First-principles data

Calculations on TiSiAs (P4/nmm) (spin-orbit: if heavy) with phonons alone in r²SCAN, at 300 K yield a phonon-limited electrical resistivity at room temperature (r2SCAN, including any spin-orbit correction) of 22.29 μΩ-cm and a r2SCAN electron mean free path at room temperature, including any spin-orbit correction of 7.5 nm.
With HSE06, we obtain for NaLiCa4Sb2O2 (Pmm2) a me* (HSE06, lightest direction) of 0.20 m0, a largest principal electron effective mass (HSE06) of 4.29 m0, a minimum same-k energy spacing from the lowest conduction band to the next near the conduction band minimum in HSE06 of 0.20 eV, an assured n-type complexity factor calculated with the HSE06 hybrid functional of 2.1, an assured HSE06 electron DOS effective mass of 0.56 m0 and a smallest vertical energy difference, up to 5 eV, between the electron band and the next band near the conduction band edge in HSE06 of 0.20 eV.
Calculations on the (001) surface of CoNiGa8 (P4/mmm) (no spin) with r2SCAN yield a work function φ of 3.91 eV.
With PBEsol, we obtain for TiBe2Si2 (I4/mmm) an average volume per atom of 12.4 Å³/atom.
Calculations on Fe3WO6 (P1) with r²SCAN+U yield a modulus of rigidity (G) of 47 GPa and an elastic modulus (E) of 127 GPa.
Calculations on PtTiO4 (Cmmm) (temperature: 300, mass of: Pt, mass: 47.9) with Boltzmann equation in r²SCAN+U, with Pt's mass set to 47.9 yield a relative coherence contribution to the lattice thermal conductivity at room temperature (BTE, r2SCAN+U, mass of one element modified) of 1.68 %, a ratio of four-phonon to total scattering for heat-transporting modes at room temperature in an r2SCAN+U BTE calculation with the mass of one atomic species altered of 9.3 %, a κ-weighted median phonon MFP at room temperature with mass substitution on one element (Boltzmann transport, r2SCAN with Hubbard U) of 38.1 nm, a lattice thermal conductivity along the a axis at room temperature from the Boltzmann transport equation using r²SCAN+U, with the mass of one element altered of 16.66 W m⁻¹ K⁻¹, a b-axis κL at room temperature (r2SCAN+U, phonon BTE, one element's mass altered) of 18.11 W m⁻¹ K⁻¹ and a lattice thermal conductivity along the c axis at room temperature (BTE, r2SCAN+U, one element's mass altered) of 42.59 W m⁻¹ K⁻¹.
Calculations on Mg2Ti6Zn (I4/mmm) with r²SCAN+rVV10 yield a density of 4.17 g/cm3, an E_hull (compound itself excluded from the hull) of 31 meV/atom, an atomization energy per atom of 3.89 eV per atom and a total DOS at the Fermi energy of 0.64 per eV per atom.
Calculations on anti-Ruddlesden-Popper Sr4Sb2O (I4/mmm) with r²SCANh yield a high-frequency dielectric constant of 6.81, a frequency of the lowest Γ-point optical mode of -29 1/cm and a maximum zone-center phonon frequency with LO-TO splitting of 343 1/cm.
With r2SCAN, we obtain for SrZnO2 (strontium zinc oxide) (P3m1) an enthalpy of formation of -2.14 eV per atom.
Calculations on CaF2-type PtGa2 (211) with r2SCAN yield a surface energy γ of 1.23 J/m2.
With r2SCAN, we obtain for BeAl2GeN4 (I-42m) a calculated min. direct gap of 3.87 eV.
Calculations on Tm6C2O2N (P-3m1) with r2SCAN (remark: 4f moments left out) yield a net spin moment of 0.00 μ_B/atom.
With HSE06, we obtain for Zr10Co5Ir4CuSn2Bi8 (P-4) a calculated Eg of 1.01 eV.
Calculations on the (21-31) surface of Ag3CdIn4 (R-3m) with r²SCAN+rVV10 yield a surface energy γ of 0.66 J/m2.
Calculations on Cu5Co3GaAlO10 (R3m) with r²SCAN+U yield an enthalpy of formation of -1.43 eV per atom.
Calculations on PbHfO3 (lead hafnate) (R-3) with r2SCAN yield a calculated Eg of 3.37 eV. Experiment gives PbHfO3 (perovskite, Pbam) a band gap of 3.4 eV (optical measurement).